Simulation summary

formula, space group, system, functional, calculated band gap [eV], observed
NaInTe2, P-4m2, -, HSE12s, 1.45, -
tetragonal zircon BiVO4, I41/amd, "+1.6% biaxial strain in the (001) plane, other dimensions held", revTPSS, 2.69, -
Nb9Fe2Ru, C2/m, +2% biaxial strain in the (001) plane, MS-B86bl, 0.00, -
Ag2CdSiSe2Te2, C2, -, PBEsol+D3, 0.32, -
NaLiCdI4, P2/m, -, DFT-PBEsol, 2.23, -
LaIrAl, P-62m, -, vdW-DF-cx, 0.00, -
TlCdInI2Br4, C2, -, DFT-HSE06, 3.09, -
ZrGe2C3, Imm2, -, vdW-DF2, 1.10, -
ZnIn3AsSe4, P1, -, HISS, 2.09, -
LiICl2, P63/mmc, -, DFT-HSE06, 2.04, -
γ-GaSe, R3m, +2% uniaxial strain along [1-100], LDA (VWN), 0.58, unstrained GaSe (R3m): band gap = 2.1 eV (Photoluminescence)
Ca2Rh3Sb, R-3m, -, r2SCAN-L, 0.00, -
Cu4AgIn, Cmmm, -, HISS+SOC, 0.00, -
chalcopyrite cadmium germanium diphosphide, I-42d, -1% uniaxial strain along [001], DFT-HSE06, 1.67, unstrained CdGeP2 (I-42d): band gap = 1.8 eV
TaW4, R-3m, -1% biaxial strain in the (11-20) plane, DFT-r2SCAN, 0.00, -
Ge2Si, Imma, -, TM, 0.45, -